Formula  Symmetry  Case  observed  Functional  Remark  Result
CoGeY  P6₃/mmc  -  -  GGA-PBEsol  -  density of states within about 0.2 eV of the Fermi energy 0.893 states/eV per atom; G_Hill 41.70 GPa; Young's modulus (Voigt–Reuss–Hill average) 110.8 GPa; single-crystal elastic constant C11 202.8 GPa; single-crystal elastic constant C12 115.3 GPa; single-crystal elastic constant C13 92.04 GPa
Pb₃SSe₂SnTe  C2/m  -  -  MACE-MPA-0 (machine-learned potential)  -  average volume per atom 30.2 Å^3/atom
C16H16N2S4  P-1  at 4 GPa  -  DD-RSH-CAM  -  calculated Eg 3.61 eV
Pd3Pt3NiSn  Amm2  -  -  r²SCAN  -  average volume per atom 15.1 Å^3/atom
Co₃Cu₂Ni  P4mm  -  -  GGA-PBEsol  -  magnetic moment per atom 0.89 Bohr magnetons per atom
C₁₀H₁₀Cl₂N₂Pd  C2/m  -  -  PBEsol+DMFT  -  largest lasting magnetic moment of any d shell in the paramagnetic regime 0.027 μB; largest instantaneous d-electron local moment 0.817 μB
GeNi₇  Pmm2  -  -  GGA-PBEsol  doubtful  D_calc 9.377 g/cm3
Mo₃S₂Se₄  P3m1  -  -  HSE06+D3(BJ)  -  calculated Eg 0.93 eV
ordered Sn₀.₅Si₁.₅O₃  R3̄  -  -  mBJ  -  harmonic average of the effective mass of holes over crystal directions 0.578 mₑ
AlIrTaTc  P4₂/mmc  -  -  r²SCAN  -  average volume per atom 14.9 Å^3/atom
H₁₁Na₂O₈P  Pmn2₁  +3% uniaxial strain along [100]  -  r2SCAN+D3(BJ)  -  strain energy 1.085 meV per atom; uniaxial tensile stress (negative in compression) 1.258 GPa
Ba₅Hf₄O₁₃  I4/mmm  -  -  GGA-PBEsol  -  calculated Eg 3.56 eV
NpFe2Si2  I4/mmm  -  -  r²SCAN  doubtful: it relaxed to a cell whose proportions differ from the given one's by over 8%  magnetic moment per atom 1.78 Bohr magnetons per atom
BrLiO₂  P4₂/ncm  -  -  HSE06+D3  -  calculated smallest valence-to-conduction band gap at the same k-point 3.171 eV
AlAs₃Ga₅Sb₃  P3m1  -  -  PET-OMAD-S (machine-learned potential)  -  average volume per atom 25.7 Å^3/atom
ilmenite O₃SnZn  -  at 10 GPa  O3SnZn (R-3) at ambient pressure: band gap = 3.7 eV (powder, optical absorption)  DFT-LDA  -  calculated Eg 1.78 eV
ordered Cd₀.₇₅Mg₀.₂₅S₀.₅Se₀.₅  Cmmm  -0.5% uniaxial strain along [010]  -  M06  -  calculated Eg 1.17 eV
Cl₇FeW  P1  -  -  PET-OMat-S+D3(BJ) (machine-learned potential)  -  G_Hill 8.47 GPa; Young's modulus (Voigt–Reuss–Hill average) 21.11 GPa; Poisson's ratio νH in the Hill approximation 0.247
monoclinic benzene (C₆H₆)  P2₁/c  at 0.5 GPa  -  HSE06+D3  -  lowest zone-center optical phonon frequency (negative if imaginary) 51.93 cm^-1
H₅InK₂  P4/mmm  -  -  HSE  -  calculated Eg 2.18 eV
ordered Zn₀.₅Hg₀.₅Se  P2₁/m  -  -  rev-vdW-DF2  -  electron effective mass m* 0.08 mₑ
SrMnIn3  Pm-3m  -1% uniaxial strain along [001]  -  HLE16  -  maximum spin magnetic moment on a single atom 3.679 μB
Al₂AsBiH₂Rb₂  Pm  -0.8% uniaxial strain along [010]  -  r²SCAN  doubtful  harmonic average of the effective mass of holes over crystal directions 0.282 mₑ
GaRu₂Sc₃  P4/mmm  -1% biaxial strain in the (001) plane  -  r2SCAN+D3(BJ)-ATM  -  density of states within about 0.2 eV of the Fermi energy 0.458 states/eV per atom; strain energy 2.180 meV per atom; direction-averaged in-plane stress σip (positive for tension) -2.230 GPa
CrSe  I-4m2  -  CrSe (phase not stated): ordered moment = 2.9 μB (for Cr, in the basal plane, only the component perpendicular to c; non-collinear umbrella structure, total moment is larger, neutron diffraction)  AM05+SOC  -  density of states within about 0.4 eV of the Fermi energy 0.446 states/eV per atom; maximum spin magnetic moment on a single atom 3.405 μB; maximum magnitude of the site-projected orbital moment 0.006 μB
Lu₂S₃  R3̄m  -  -  rev-vdW-DF2  -  average volume per atom 24.8 Å^3/atom
ordered CuAl₀.₅Ga₀.₅O₂  P6̄m2  -  -  DD-r2SCANH  -  calculated smallest valence-to-conduction band gap at the same k-point 4.321 eV
PtSe₈Sn₂V  P3m1  +0.8% uniaxial strain along [0001]  -  rVV10  -  density of states within about 0.4 eV of the Fermi energy 0.378 states/eV per atom; spin polarisation in the vicinity of the Fermi level 57.11 %; maximum spin magnetic moment on a single atom 1.522 μB
AlN₅Sc₃Y  Imm2  -  -  BEEF-vdW  -  harmonic average of the effective mass of holes over crystal directions 0.389 mₑ
Zn3SiSe2F6  P-3m1  -  -  HSE06+BSE  -  RI at 589 nm (incl. excitons) 2.091
C₈H₁₂Cl₄N₄O₂V₂  P1̄  -  -  optB88-vdW+U  -  maximum spin magnetic moment on a single atom 1.019 μB
CdPbSTe  R3m  +1.5% biaxial strain in the (0001) plane  -  MACE-MPA-0 (machine-learned potential)  -  average volume per atom 28.3 Å^3/atom